At the r2SCAN0 level, BiTeF [P3m1] shows a calculated band gap of 2.41 eV.

At the GGA-PBEsol level, SrMgO<sub>2</sub> [R-3m] (remark: doubtful) shows a mean lattice thermal conductivity at 300 K of 4.817 W/(m K), a lattice thermal conductivity across the c axis at 300 K of 4.133 W/(m K), a lattice thermal conductivity along the c axis at 300 K of 6.184 W/(m K) and a mean lattice thermal conductivity at 300 K with a single isotope of each element of 4.834 W/(m K).

At the r2SCAN+SOC level, CaZn<sub>2</sub>Si [R-3m] shows a volume of 19.9 Å³ per atom.

At the PET-OMAD-S (machine-learned potential) level, IrCu<sub>2</sub>Al<sub>4</sub> [Cmmm] shows a shear modulus (Hill average) of 78.63 GPa, a Young's modulus (Hill average) of 197.4 GPa, a Poisson's ratio (Hill average) of 0.255, a longitudinal speed of sound in a polycrystal of 5.802 km/s, a transverse speed of sound in a polycrystal of 3.327 km/s and an elastic Debye temperature of 453.7 K.

At the r²SCAN level, InAl3N4 [Amm2] (-2.4% uniaxial strain along [100], other dimensions held) shows an energy relative to the unstrained cell of 8.094 meV/atom and a uniaxial stress, positive in tension of -9.135 GPa.

At the r²SCAN level, Cs2PdCl6 [Fm-3m] shows a calculated smallest direct gap of 1.639 eV.

At the optB88-vdW level, ScLiSe<sub>2</sub> [R3m] shows a hole mass (harmonic mean over directions) of 0.388 m_e, an elastic constant C11 of 91.75 GPa, an elastic constant C12 of 28.11 GPa, an elastic constant C13 of 17.49 GPa and an elastic constant C33 of 93.87 GPa.

At the rigid-ion Morse (force field) level, ringwoodite (dimagnesium silicate) (+3% equibiaxial strain in (110)) shows a volume of 10.1 Å³ per atom. In experiments on unstrained Mg2SiO4 (Fd-3m), the volume is 9.36 Å³/atom (diffraction).